Calculated properties

In6P3AsSb2 [P3m1] was studied in HISS, where its theoretical E_g equals 0.35 eV.
Within WC, Nb2PtAl3 [Cmmm, no. 65] ((001) biaxial strain, ε = +1%) is found to have a DOS near E_F (about ±0.2 eV) of 0.396 states/eV per atom.
hafnium digermanide [Fddd, no. 70] was studied in r²SCAN, where its formation enthalpy equals -0.43 eV atom⁻¹.
Within r²SCAN, Heusler TiCo2Al (uniaxial strain ε = +2% along [110]) is found to have a DOS near E_F (about ±0.2 eV) of 0.299 states/eV per atom, an average v_F of 4.423 10⁵ m/s, a spin polarization near the Fermi level of 98.27 %, a maximum site-projected spin moment of 0.831 Bohr magnetons, an E(ε) − E(0) of 4.654 meV per atom and a uniaxial stress σ (positive in tension) of 5.923 GPa. As measured, unstrained TiCo2Al (Fm-3m) has an ordered moment of 0.35 μB (for Co).